DFT results

1. rhombohedral HfZrVSe6 [R3]: r2SCAN+D3(BJ) DOS within ~0.2 eV of E_F 0.364 states/eV per atom, spin polarisation near the Fermi level 70.73 %, largest single-site spin moment (m_max) 1.467 Bohr magnetons
2. Ti4AuAsO2 [P-6m2]: RPA@r2SCAN heat of formation -1.51 eV atom⁻¹
3. La2Ir4Si4ON [P4/mmm]: MACE-MPA-0 (machine-learned potential) (remark: without LO-TO splitting) maximum zone-center phonon frequency (no LO-TO splitting) 889 cm⁻¹
4. tetragonal Pr2ZrO2 [I4/mmm]: PBEsol (remark: doubtful: the cells may be in different spin or electronic states, so their differences needn't come from the stated change) magnetic moment 1.40 μB/atom
5. tetragonal RbKH2I4 [I422]: HSE06 length of lattice vector a 8.156 angstrom, cell length c 27.31 angstrom, ρ_calc 3.478 g/cm3, average distance from each atom to its closest neighbor 2.378 angstrom, shortest K–neighbor distance in the first coordination shell 3.756 angstrom, distance from potassium to the furthest atom in its first coordination sphere 3.794 angstrom
6. orthorhombic GaAl2N3 [Imm2]: LDA+SOC theoretical E_g^dir 3.370 eV; vs observed: GaAl2N3 (alloy, P63mc): band gap 4.87 eV (film, optical transmittance and reflectance)
7. tetragonal Ag6CdGa [P4/mmm]: r2SCAN+SOC mean atomic volume 17.4 Å³/atom
8. orthorhombic C3H5N3O8 [Cmc21], (001)-plane biaxial strain: -0.5%: rVV10 mean atomic volume 10.0 Å³/atom; vs observed: unstrained C3H5N3O8 (Cmc21): volume 10.48 Å³/atom (293 K, diffraction)
9. RbIrF6 [R-3m], on the lattice of KIrF6: PBEsol DOS within ~0.2 eV of E_F 0.895 states/eV per atom, spin polarisation near the Fermi level -100 %, largest single-site spin moment (m_max) 1.226 Bohr magnetons
10. TaGe [P213]: AM05 DOS within ~0.2 eV of E_F 0.321 states/eV per atom
11. cubic SrCa3O4 [Pm-3m]: RPA@r2SCAN heat of formation -3.15 eV atom⁻¹
12. hexagonal Ga2AlN2P [P63mc], -4.5% strain along [1-100], no Poisson relaxation: r2SCAN+rVV10 average distance from each atom to its closest neighbor 1.964 angstrom, shortest Ga–neighbor distance in the first coordination shell 1.933 angstrom, distance from gallium to the furthest atom in its first coordination sphere 2.011 angstrom
13. orthorhombic CrCo2 [Cmcm]: PBEsol lowest zone-center optical phonon frequency (negative if imaginary) 152.0 cm⁻¹
14. CaIrO3-type MnGeO3: PBEsol+DMFT (remark: not the ground state) long-time d-shell moment in the paramagnet (maximum over sites) 4.847 Bohr magnetons, largest instantaneous d-shell moment m_inst 4.863 Bohr magnetons
15. wurtzite InAs, +3% strain along [0001], no Poisson relaxation: PET-MAD-S 1.6 (machine-learned potential) strain energy E_s 8.583 meV/atom, stress along the uniaxial loading direction (positive for tension) 3.161 GPa
16. tetragonal Mg4Au3Sb [I4/mmm]: PET-MAD-S 1.6 (machine-learned potential) (remark: doubtful: it relaxed to a cell whose proportions differ from the given one's by over 8%) heat of formation -0.48 eV atom⁻¹
17. Rb2SrCaAsP [Pm], +3% uniaxial strain along [100], other dimensions held: TM CBM effective mass 0.24 m0
18. rhombohedral KNbO3 [R3m], -4.5% biaxial strain in the (11-20) plane: HSE06 cell length c 6.669 angstrom, ρ_calc 4.899 g/cm3, average distance from each atom to its closest neighbor 2.020 angstrom, shortest Nb–neighbor distance in the first coordination shell 1.863 angstrom, distance from niobium to the furthest atom in its first coordination sphere 2.135 angstrom, strain perpendicular to the (11-20) plane 3.186 %; vs observed: unstrained KNbO3 (perovskite type): density 4.62 g/cm³ (X-ray cell volume)
19. tetragonal Nb4CO2N [P4/mmm]: r²SCAN mean atomic volume 11.6 Å³/atom
20. triclinic C4H6O2S2 [P-1], P = 4.5 GPa: HSE06+D3 distance from oxygen to the furthest atom in its first coordination sphere 1.232 angstrom, relative change in volume ΔV/V_0 -18.77 %
21. monoclinic La3Ru2Si3 [C2/m]: PBEsol Debye temperature from elastic constants 276.8 K
22. Hf2In2C [R-3m], +3% biaxial strain in the (0001) plane, other dimensions held: HSE12s DOS within ~0.2 eV of E_F 0.299 states/eV per atom
23. orthorhombic Cs2MnF4 [Fmmm]: LDA magnetic moment 0.00 μB/atom
24. tetragonal BaSrPb [P4/nmm]: HISS CBM effective mass 0.12 m0